Simulation summary

We ran r²SCAN+rVV10 on Cs2CrCl6 [Fm-3m] and found that its atomic volume is 28.6 Å³/atom.
When Cs2BiNb5O15 [#100] is calculated with HSE06, the atomic volume is 14.4 Å³/atom.
When Hg2S3O10 [#13] is calculated with r2SCAN, the atomic volume is 15.9 Å³/atom.
We ran r2SCAN on ThGa2B2 [#139] and found that its atomic volume is 14.8 Å³/atom.
When TlGeCl3 [#11] is calculated with r²SCAN+rVV10, the atomic volume is 27.9 Å³/atom.
We ran r²SCAN+rVV10 on NaAl2Si2 [#164] and found that its atomic volume is 21.2 Å³/atom.
We ran r²SCAN+rVV10 on CuHgSeI [#33] and found that its atomic volume is 27.6 Å³/atom.
We ran PBEsol on Cs3PO4 [#8] and found that its atomic volume is 21.8 Å³/atom.
When BaHg2O2 [#12] is calculated with r²SCAN+rVV10, the atomic volume is 24.5 Å³/atom.
When La2Mg [I4/mmm] is calculated with PBEsol, the atomic volume is 31.3 Å³/atom.
We ran PBE on KTe3 [#63] and found that its atomic volume is 38.8 Å³/atom.
When ThUC2 [R-3m] is calculated with r2SCAN, the atomic volume is 16.8 Å³/atom.
We ran r2SCAN on LiSrTl2 [#225] and found that its atomic volume is 27.7 Å³/atom.
We ran r2SCAN on HgZn3 [#62] and found that its atomic volume is 17.6 Å³/atom.
When TiH3 [#223] is calculated with LDA, the atomic volume is 5.4 Å³/atom.
We ran r2SCAN on SnCO3 [#160] and found that its atomic volume is 13.2 Å³/atom.
When Sr2Au3Hg [#187] is calculated with r2SCAN, the atomic volume is 26.3 Å³/atom.
In experiments on SrSc2S4 (Pnma), the volume is 21.44 Å³/atom (diffraction). When SrSc2S4 [#10] is calculated with r2SCAN, the atomic volume is 24.1 Å³/atom.
We ran r2SCAN on KTl3Ca4F12 [#6] and found that its atomic volume is 17.1 Å³/atom.
Measurements on Bi2S3 (Pnma) find a volume of 25.11 Å³/atom (diffraction). We ran r²SCAN+D4 on Bi2S3 [#186] and found that its atomic volume is 26.4 Å³/atom.
We ran r²SCAN+rVV10 on Pa2Sb3Te [#99] and found that its atomic volume is 28.0 Å³/atom.
We ran PBEsol on MgSn [#123] and found that its atomic volume is 23.2 Å³/atom.
We ran r2SCAN on ZrGe [#62] and found that its atomic volume is 18.8 Å³/atom.
We ran r2SCAN on RbNa3Mg4F12 [R3] and found that its atomic volume is 11.9 Å³/atom.